DFT results

IF5 [Cmc21, orthorhombic], at 3 gigapascals by HSE06+D3 → cell volume per atom 14.4 Å³/atom; vs observed: IF5 (C2/c) at ambient pressure: volume = 15.91 Å³/atom (diffraction)
TiRu2MoN4 [P-3m1], at 9 GPa by DFT (PBEsol) → cell volume per atom 9.4 Å³/atom
ZnIn2Se4 [R3m, rhombohedral] by r²SCAN+D3(BJ) → cell volume per atom 26.1 Å³/atom; vs observed: ZnIn2Se4 (I-4): volume = 26.60 Å³/atom (diffraction)
ordered Ge1.25Si1.75C [Pm, monoclinic], uniaxial strain ε = -1% along [001] by MACE-MPA-0 (machine-learned potential) → cell volume per atom 15.6 Å³/atom
NbAg2 [Immm, orthorhombic] by DFT (LDA) → cell volume per atom 16.2 Å³/atom
ordered SnS1.5Se0.5 [C2/m, monoclinic], -1% isotropic strain within the (001) plane by CHGNet 0.3.0+D3(BJ) (machine-learned potential) → cell volume per atom 22.8 Å³/atom
BaSrZrTiO6 [F-43m, cubic], uniaxial strain ε = +3% along [001] by DFT (PBEsol) → cell volume per atom 13.5 Å³/atom
RbNaGeF6 [P312, trigonal] by PBEsol+D3(BJ) → cell volume per atom 16.9 Å³/atom
CO2 [Pnma], at 2 GPa by rVV10 → cell volume per atom 12.3 Å³/atom; vs observed: CO2 (Pa-3) at ambient pressure: volume = 14.82 Å³/atom (150 K, diffraction)
Ni3Si4 [C2/m, monoclinic], +2.4% isotropic strain within the (010) plane by DFT (PBEsol) → cell volume per atom 12.7 Å³/atom
Fe3In2B2 [Cmmm, orthorhombic] by DFT (PBEsol) → cell volume per atom 11.7 Å³/atom
Ba2ZnO3 [P-3m1, trigonal] by DFT (PBEsol) → cell volume per atom 16.4 Å³/atom; vs observed: Ba2ZnO3 (C2/c): volume = 17.36 Å³/atom (diffraction)
Gd2Mn2O7 [C2/m, monoclinic], uniaxial strain ε = -3.6% along [100] by DFT (r2SCAN) → cell volume per atom 14.7 Å³/atom
La3Rh2NiSn3 [P-62m, hexagonal] by DFT (r2SCAN) → cell volume per atom 22.6 Å³/atom
CsInI3 [R-3, rhombohedral], +1.5% isotropic strain within the (0001) plane by DFT (r2SCAN) → cell volume per atom 46.7 Å³/atom
La6SiPb2 [Amm2, orthorhombic] by hybrid DFT (HSE06) → cell volume per atom 32.5 Å³/atom
BaVMnP2 [I-4m2], -0.75% biaxial strain in the (001) plane by DFT (PBEsol) (remark: doubtful) → cell volume per atom 18.5 Å³/atom
CeRuAsO [P4/nmm, tetragonal] by MS1 → cell volume per atom 16.8 Å³/atom
Mo2Co3Al [P4/mmm] by DFT (r2SCAN) → cell volume per atom 12.2 Å³/atom
RuO4 [C2/c, monoclinic] by r²SCAN+rVV10 → cell volume per atom 14.2 Å³/atom
CaMg2CdTe3Se [C2/m, monoclinic] by DFT (r2SCAN) → cell volume per atom 27.2 Å³/atom
InAl4As4Sb [I-4m2], at 4 GPa by DFT (r2SCAN) → cell volume per atom 23.9 Å³/atom
GeSi10C5 [P3m1, trigonal], at 8 gigapascals by GFN1-xTB (tight binding) → cell volume per atom 13.0 Å³/atom
AgGaSe2 [P3m1, trigonal] by hybrid DFT (HSE06) → cell volume per atom 22.0 Å³/atom; vs observed: AgGaSe2 (I-42d): volume = 24.26 Å³/atom (diffraction)